DFT results

| crystal | symmetry | system | method | remark | result | measured |
|---|---|---|---|---|---|---|
| anti-rutile Ti₂N | - | - | r2SCAN+rVV10 | - | DOS near E_F (about ±0.2 eV) 0.442 states/eV per atom | - |
| ordered Hf₀.₂₅Ti₀.₇₅O₂ | Cm | (001) plane strained biaxially by +3.6%, remaining dimensions unchanged | MACE-MPA-0 (machine-learned potential) | doubtful | strain energy E_s 33.73 meV per atom; average in-plane normal stress (+ tensile, − compressive) 10.20 GPa | - |
| ordered InSe₀.₅S₀.₅ | - | free-standing 2D crystal, +1.5% in-plane biaxial strain | GGA-PBEsol | - | computed electronic band gap 1.49 eV | - |
| ordered HgSe₀.₄Te₀.₆ | R3m | - | PET-MAD-S 1.6 (machine-learned potential) | - | atomic volume 33.2 Å^3/atom | - |
| ordered Hf₀.₅Ti₀.₅N | Cm | - | SevenNet-0 (machine-learned potential) | - | compression modulus 286 GPa | - |
| Bi₂SeTe₂ | - | free-standing 2D crystal | GGA-PBE | - | computed electronic band gap 0.89 eV | - |
| Pb₃ZrTi₂O₉ | Cmmm | under 5 GPa pressure | GGA-PBEsol | - | computed electronic band gap 2.00 eV | - |
| Rb₂YTe₂F | Cmmm | - | HSE06@PBE | - | computed minimum vertical band gap 2.197 eV | - |
| ordered MgTe₀.₂₅Se₀.₂₅S₀.₅ | Cm | - | MS2 | doubtful | directional harmonic mean hole mass ⟨1/m_h*⟩⁻¹ 0.682 mₑ | - |
| tetragonal LiInO₂ | - | - | GGA-PBE | - | atomic volume 11.3 Å^3/atom | - |
| ZrMo₂ReS₈ | P3m1 | - | PBE+D3(BJ) | - | atomic volume 18.3 Å^3/atom | - |
| GaSe | - | free-standing 2D crystal | GGA-PBE | doubtful | directional harmonic mean hole mass ⟨1/m_h*⟩⁻¹ 3.155 mₑ | - |
| Cd₂AsI | P3m1 | - | PET-OMAD-S+D3(BJ) (machine-learned potential) | without LO-TO splitting | highest optical phonon frequency at Γ 225 cm^-1 | - |
| AgCuTa₂S₆ | Cmmm | - | optB88-vdW | - | computed electronic band gap 0.00 eV | - |
| CuRh2Se4 | Fd-3m | +1% biaxial strain in the (110) plane | GGA-PBE | - | computed electronic band gap 0.00 eV | unstrained CuRh2Se4 (spinel, Fd-3m): band gap = 0 eV (a metal, no gap) |
| cubic ZrN | - | - | GGA-PBE | - | atomic volume 12.1 Å^3/atom | volume = 11.99 Å³/atom (diffraction) |